Relaxed structures from a DFT study of GaP (F-43m) with S on 1.56% of the P sites (3.9×10²⁰ cm⁻³); periodic array of neutral dopants, at the undoped r2SCAN lattice

They can include metastable forms, forms that only their symmetry keeps from distorting, and reference structures, such as a clean host or a free molecule. Many lattices were held, and may come from another functional.

A doped cell (64 Ga, 63 P and 1 S atoms), relaxed in r2SCAN on the undoped crystal's lattice:
128
Lattice="0 10.904 10.904 10.904 0 10.904 10.904 10.904 0" pbc="T T T"
P 1.365 1.365 1.374
P 4.089 4.089 1.365
P 6.813 6.813 1.374
S 9.541 9.541 1.363
P 4.091 1.364 4.09
P 1.364 4.091 4.09
P 6.813 4.087 4.09
P 4.087 6.813 4.09
P 9.53 6.813 4.091
P 6.813 9.53 4.091
P 12.269 9.552 4.091
P 9.552 12.269 4.091
Ga 2.726 2.726 5.452
Ga 5.452 5.452 5.452
Ga 8.179 8.179 5.465
Ga 10.903 10.903 5.465
P 6.813 1.364 6.813
P 4.089 4.089 6.815
P 9.539 4.089 6.815
P 1.364 6.813 6.813
P 6.813 6.813 6.817
P 12.266 6.816 6.815
P 4.089 9.539 6.815
P 9.541 9.541 6.822
P 14.993 9.543 6.815
P 6.816 12.266 6.815
P 12.268 12.268 6.817
P 9.543 14.993 6.815
Ga 5.452 2.726 8.178
Ga 2.726 5.452 8.178
Ga 8.18 5.453 8.179
Ga 13.63 5.452 8.178
Ga 5.453 8.18 8.179
Ga 10.906 8.176 8.183
Ga 8.176 10.906 8.183
Ga 13.629 10.902 8.179
Ga 5.452 13.63 8.178
Ga 10.902 13.629 8.179
P 9.53 1.365 9.539
P 6.813 4.091 9.539
P 12.266 4.089 9.542
P 4.091 6.813 9.539
P 9.54 6.816 9.542
P 14.993 6.816 9.542
P 1.365 9.53 9.539
P 6.816 9.54 9.542
P 12.266 9.542 9.542
P 17.717 9.552 9.539
P 4.089 12.266 9.542
P 9.542 12.266 9.542
P 14.991 12.268 9.539
P 6.816 14.993 9.542
P 12.268 14.991 9.539
P 9.552 17.717 9.539
Ga 8.179 2.74 10.905
Ga 5.453 5.453 10.906
Ga 10.906 5.457 10.901
Ga 2.74 8.179 10.905
Ga 8.179 8.179 10.905
Ga 13.625 8.176 10.901
Ga 5.457 10.906 10.901
Ga 10.903 10.903 10.905
Ga 16.342 10.903 10.905
Ga 8.176 13.625 10.901
Ga 13.629 13.629 10.906
Ga 10.903 16.342 10.905
P 9.541 4.096 12.267
P 6.816 6.816 12.266
P 12.266 6.816 12.268
P 4.096 9.541 12.267
P 9.541 9.541 12.267
P 14.986 9.541 12.267
P 6.816 12.266 12.268
P 12.266 12.266 12.266
P 17.717 12.269 12.256
P 9.541 14.986 12.267
P 14.993 14.993 12.265
P 12.269 17.717 12.256
Ga 10.903 2.739 13.629
Ga 8.176 5.457 13.632
Ga 13.629 5.453 13.628
Ga 5.457 8.176 13.632
Ga 10.903 8.179 13.629
Ga 16.342 8.179 13.629
Ga 2.739 10.903 13.629
Ga 8.179 10.903 13.629
Ga 13.625 10.906 13.632
Ga 5.453 13.629 13.628
Ga 10.906 13.625 13.632
Ga 16.354 13.632 13.636
Ga 8.179 16.342 13.629
Ga 13.632 16.354 13.636
Ga 19.03 10.956 13.682
Ga 10.956 19.03 13.682
P 9.542 6.816 14.992
P 6.816 9.542 14.992
P 12.266 9.54 14.992
P 9.54 12.266 14.992
P 14.993 12.266 14.992
P 12.266 14.993 14.992
P 17.72 14.993 14.992
P 14.993 17.72 14.992
Ga 10.902 5.453 16.355
Ga 8.176 8.176 16.351
Ga 13.629 8.18 16.355
Ga 5.453 10.902 16.355
Ga 10.906 10.906 16.351
Ga 16.354 10.91 16.358
Ga 8.18 13.629 16.355
Ga 13.63 13.63 16.356
Ga 19.076 13.632 16.358
Ga 10.91 16.354 16.358
Ga 16.355 16.355 16.356
Ga 13.632 19.076 16.358
P 9.541 9.541 17.712
P 12.266 12.266 17.719
P 14.993 14.993 17.719
P 17.72 17.72 17.719
Ga 10.903 8.179 19.068
Ga 8.179 10.903 19.068
Ga 13.632 10.91 19.08
Ga 10.91 13.632 19.08
Ga 19.076 16.354 19.08
Ga 16.354 19.076 19.08
Ga 10.956 10.956 21.756
Ga 13.632 13.632 21.802
Ga 16.354 16.354 21.802
Ga 19.03 19.03 21.756
